First-principles data

1. MoIr₄Rh₂Ga in P4/mmm: PBEsol formation energy -0.30 eV/atom
2. PtV₂Se₆ in C2/m: PET-OMat-S (machine-learned potential) (remark: doubtful: it includes the strain energy of another functional's geometry) formation energy -0.55 eV/atom
3. Li₂NiCu₉ in P3̄m1: SevenNet-l3i5 (machine-learned potential) formation energy -0.03 eV/atom
4. La₂Pd₂Si₃Ge in Amm2: r²SCAN formation energy -0.91 eV/atom
5. PtTa₂Se₆ in C2/m: optB88-vdW (remark: doubtful: it includes the strain energy of another functional's geometry) formation energy -0.68 eV/atom
6. W₂Ru₂Cu₃Ni in Fmmm: r2SCAN+rVV10 formation energy 0.23 eV/atom
7. BaNiGa2 in R-3m: PBEsol formation energy -0.41 eV/atom
8. Sc₂Ti₂CBi₂ in I4/mmm: r²SCAN formation energy -0.73 eV/atom
9. RbCdBiCl6 in P312: PBEsol formation energy -1.33 eV/atom
10. YAu₂ in I4/mmm: PET-MAD-S 1.6 (machine-learned potential) formation energy -0.91 eV/atom [lab value: formation enthalpy -253.8 kJ/mol (high-temperature direct synthesis calorimetry)]
11. MnRu₂RhGa₂ in C2/m: PBEsol (remark: not the ground state) formation energy -0.35 eV/atom
12. Sr₂MgBi₂ in Cmc2₁: PBEsol formation energy -0.81 eV/atom
13. Au₅In₅Sn₂Bi₃ in R3m: PBEsol formation energy -0.14 eV/atom
14. Mg₂GaBiN₄ in Pmc2₁: optB88-vdW (remark: doubtful: it includes the strain energy of another functional's geometry) formation energy -0.42 eV/atom
15. FeNi3P2 in C2/c: SevenNet-0 (machine-learned potential) formation energy -0.50 eV/atom
16. TiNbCAs in P-3m1: optB88-vdW (remark: doubtful: it includes the strain energy of another functional's geometry) formation energy -0.87 eV/atom
17. Ag₈CuSn₂ in C2/m: SG4 (remark: doubtful: it includes the strain energy of another functional's geometry) formation energy -0.03 eV/atom
18. WSTe in F-43m: PET-OMAD-S (machine-learned potential) formation energy -0.45 eV/atom
19. HfZrTiTe₃Se₃ in Cm: r2SCAN+D3(BJ) formation energy -1.21 eV/atom
20. RhCo₄Pt₃ in C2/m: WC (remark: doubtful: it includes the strain energy of another functional's geometry) formation energy 0.00 eV/atom
21. bismuth cobaltite in Pnma: r2SCAN+rVV10 formation energy -1.29 eV/atom
22. Ir₅Rh₂Co₇ in P3m1: r²SCAN formation energy 0.04 eV/atom
23. Ga2TeSe in P3m1, sheet, 1 layer: PET-OMat-S+D3(BJ) (machine-learned potential) formation energy -0.34 eV/atom
24. Y₃CoTe in P2₁/m: r²SCAN formation energy -0.68 eV/atom